tetragonal LaCr2SiGeC (P4mm, No. 99) by LDA+SOC → net magnetization 0.2 μB/atom
cubic ScPtCuIn (F-43m, No. 216), on the lattice of ScPtPdIn by HSE12 → N(E) within ~0.2 eV of E_F 0.375 states/eV per atom, avg. Fermi velocity v_F 7.436 10⁵ m/s
tetragonal Pb4CGe3 (P-4m2, No. 115), +3% biaxial strain in the (001) plane, other dimensions held by r²SCAN → N(E) within ~0.2 eV of E_F 0.256 states/eV per atom, elastic strain energy 16.28 meV per atom, mean in-plane stress σ_∥ (positive = tensile) 2.829 GPa
NaInSe2 (I-42d), on the lattice of NaGaSe2 by HSE → calculated band gap E_g 2.6 eV
trigonal VNb3CN3 (P3m1, No. 156) by HSE → formation enthalpy -1.0 eV/atom
orthorhombic Al5P3O3 (Pmm2, No. 25) by r²SCAN → formation enthalpy -1.6 eV/atom
tetragonal MgAg2SiSe4 (I-42m, No. 121) by TM → electron effective mass 0.15 m₀
MgCuGa (P-62m) by r²SCAN+SOC → calculated band gap E_g 0.0 eV
A15 niobium by r²SCAN → N(E) within ~0.2 eV of E_F 1.357 states/eV per atom
tetragonal CdIn2S4 (cadmium indium sulfide) (I-42m, No. 121), +3% shear strain between [001] and [100] by GGA-PBEsol (remark: doubtful) → orientationally averaged electronic relative permittivity ε_r,∞ 6.356, zero-frequency electronic refractive index (directional average) 2.521 [lab value: unstrained CdIn2S4 (Fd-3m): electronic permittivity 6.5, refractive index 2.55]
orthorhombic Ba2CaO3 (Immm, No. 71) by DSH → calculated direct band gap 4.739 eV
rhombohedral CrMoSi3C5 (R3m, No. 160) by PET-OMat-S (machine-learned potential) → lowest zone-center optical phonon frequency (negative if imaginary) 80.35 cm-1
cubic HfPtNiCu (F-43m, No. 216) by PET-OMat-S (machine-learned potential) → volume per atom 15 Å3/atom
orthorhombic TiWPtCu (Pmmm, No. 47) by GGA-PBEsol → compression modulus 229 GPa
La2Pb2SO3Cl2 (Pm) by GGA-PBEsol → highest Γ-point phonon frequency of the simulation cell 436.8 cm-1
tetragonal Sr3ZnIn2 (P4/mmm, No. 123), on the lattice of Sr3MgIn2 by r²SCAN → ρλ product along [001] 15.17 10⁻¹⁶ Ω m²
rhombohedral LuOH (R-3m, No. 166) by LDA → electron effective mass 0.69 m₀
hexagonal Ga2S3 (P61) by r²SCAN → lowest zone-center optical phonon frequency (negative if imaginary) 45.09 cm-1, orientationally averaged electronic relative permittivity ε_r,∞ 5.461, zero-frequency electronic refractive index (directional average) 2.337 [lab value: Ga2S3 (γ, F-43m): electronic permittivity 5.8 (298 K, infrared reflectivity)]
Pb3SeTe2 (P-3m1) by HSE → calculated band gap E_g 1.0 eV
hexagonal CrS (chromium(II) sulfide) (P63/mmc, No. 194), on the lattice of CrSe by HSE (remark: without LO-TO splitting) → ω_max(Γ) 243 cm-1
cubic KAg3ZrSe4 (P-43m, No. 215), +0.8% uniaxial strain along [110] by r²SCAN → elastic strain energy 0.015 meV per atom, uniaxial tensile stress (negative in compression) 0.017 GPa
tetragonal Pd5In (P4/mmm, No. 123) by r²SCAN → volume per atom 16 Å3/atom
trigonal TaSnSSe3 (P3m1, No. 156) by r²SCAN+D3(BJ) → lattice parameter along the a axis 3.632 Å, unit-cell parameter c 12.31 Å, volumetric mass density 6.714 g/cm³, ⟨d_NN⟩ 2.604 Å, smallest first-neighbour distance of selenium 2.628 Å, longest Se bond length in the first coordination shell 2.661 Å
cubic CaAl2O4 (monocalcium aluminate) (Fd-3m, No. 227) by MS0 → volume per atom 11 Å3/atom [lab value: CaAl2O4 (P21/c): volume 12.73 Å³/atom (diffraction)]